Within r2SCAN+SOC, CaCdCu4O6 (Pmm2, No. 25) (biaxially strained by +1.5% in the (100) plane) is found to have a volume of 12 Å³/atom. Within PBEsol, orthorhombic LaScO3 (Pnma) (+1.2% uniaxial strain along [010]) is found to have a volume of 13 Å³/atom. As measured, unstrained LaScO3 (Pnma) has a volume of 13.31 Å³/atom (diffraction). Within MACE-MPA-0 (machine-learned potential), TaMo (Imma, No. 74) is found to have a volume of 17 Å³/atom. Within HSE06, La6AsP3Se2 (C2, No. 5) (biaxially strained by +0.8% in the (100) plane) is found to have a volume of 28 Å³/atom.